[HISS] RhPtNiAl3 in P3m1: theoretical E_g = 0.00 eV
[HSE12] SrS2 in I4/mcm, at 3 GPa: theoretical E_g = 2.71 eV [observed: SrS2 (C2/c): band gap = 2.47 eV (nanostructure, diffuse reflectance)]
[DFT-PBEsol] Na2PdC2 in P-3m1, uniaxial [0001] strain of -3.6%, laterally clamped: theoretical E_g = 0.50 eV [observed: unstrained Na2PdC2 (P-3m1): smallest direct gap = 2.09 eV (powder, diffuse reflectance)]
[PBE0] Hg3SSe2 in P3m1 (remark: doubtful: the k-mesh, or the interpolation on it, may be too coarse): theoretical E_g = 0.57 eV
[HISS] Mg2ZnPb3Se3Te3 in P31m: theoretical E_g = 1.74 eV
[DFT-PBEsol] Ac2YTl3Te6 in C2/m, -1% isotropic strain within the (010) plane: theoretical E_g = 0.73 eV
[WC] Li6YLuBi4 in C2/m: theoretical E_g = 0.00 eV
[SCAN] alpha-Bi2O3, at a pressure of 5 GPa: theoretical E_g = 2.39 eV [observed: Bi2O3 (α, monoclinic, P21/c) at ambient pressure: band gap = 2.8 eV]
[DFT-HSE06] Fr2NaInF6 in Fm-3m: theoretical E_g = 7.27 eV
[PBEsol+DMFT] SrRhO3 in Imma: theoretical E_g = 0.00 eV
[HISS+SOC] Zr3ScCd4 in I4mm, on the lattice of Zr3ScAu4: theoretical E_g = 0.00 eV
[HISS] La2Rh2Ag in P2/m: theoretical E_g = 0.00 eV